Simulation summary

## Ga3InP2Sb2 (P3m1, #156)
r2SCAN meta-GGA results
volume: 25.9 Å³ per atom

## Cd2CaSb2 (P-3m1, #164), at 2 GPa
r2SCAN meta-GGA results
lattice constant a: 4.625 Å
lattice constant c: 7.495 Å
density: 6.080 g/cm³
mean distance to the nearest neighbour: 2.925 Å
shortest distance from Cd to its first shell of neighbours: 2.856 Å
longest distance from Cd to its first shell of neighbours: 3.302 Å
experimental value: Cd2CaSb2 (P-3m1) at ambient pressure: a = 4.649, c = 7.597 Å (diffraction)

## body-centered tetragonal ZnO
PET-OMAD-S (machine-learned potential) results
volume: 12.3 Å³ per atom
experimental value: ZnO (P63mc): volume = 11.80 Å³/atom (diffraction)

## Au3GaSb2 (I4/mmm)
DFT (PBEsol) results
density of states within about 0.2 eV of the Fermi level: 0.403 states/eV per atom

## KRb3I4 (Cmmm, #65), -3% biaxial strain in the (001) plane
HSE06 hybrid DFT results
calculated band gap: 4.86 eV

## ZnMgO2 (I41/amd, #141), -0.75% biaxial strain in the (001) plane
DFT (PBEsol) results
volume: 9.5 Å³ per atom

## CsIF6 (R-3, #148), -2% biaxial strain in the (10-10) plane
GW (G0W0@HSE06) results
calculated band gap: 7.33 eV

## osbornite (TiN), -2.4% biaxial strain in the (111) plane
r2SCAN meta-GGA results
resistivity times mean free path, ρλ (in the basal plane): 5.785 10⁻¹⁶ Ω m²
resistivity times mean free path, ρλ (along c): 6.187 10⁻¹⁶ Ω m²
energy relative to the unstrained cell: 21.03 meV/atom
mean in-plane stress, positive in tension: -15.59 GPa

## Bi2Ca2Sr2S (I4/mmm, #139), -4.5% uniaxial strain along [001]
DFT (PBEsol) results
calculated smallest direct gap: 0.505 eV

## Cu3CdZn2O6 (P3m1)
DFT (PBEsol) results
density of states within about 0.4 eV of the Fermi level: 0.670 states/eV per atom
spin polarisation near the Fermi level: -7.27 %

## LaPdNi4 (Cmmm)
optB88-vdW results
remark: doubtful: it includes the strain energy of another functional's geometry
energy of formation: -0.34 eV per atom

## AuGeAs2 (C2/m), +2% biaxial strain in the (100) plane
r2SCAN meta-GGA results
lattice constant a: 11.27 Å
lattice constant b: 3.736 Å
lattice constant c: 4.229 Å
density: 8.332 g/cm³
mean distance to the nearest neighbour: 2.567 Å
shortest distance from Au to its first shell of neighbours: 2.534 Å

## AuIn3Sb4 (I-42m, #121)
PBEsol+D3(BJ) results
calculated band gap: 0.00 eV

## BaLi4As2 (R-3m, #166)
r2SCAN meta-GGA results
volume: 20.6 Å³ per atom

## Zr2SSeTe2 (P3m1), +1% uniaxial strain along [11-20]
HSE06+D3(BJ) results
calculated band gap: 0.00 eV

## AlLiSe2 (I4/mcm, #140)
evGW@r²SCAN results
calculated smallest direct gap: 4.356 eV
experimental value: AlLiSe2 (Pna21): band gap = 3.6 eV (powder, optical band gap)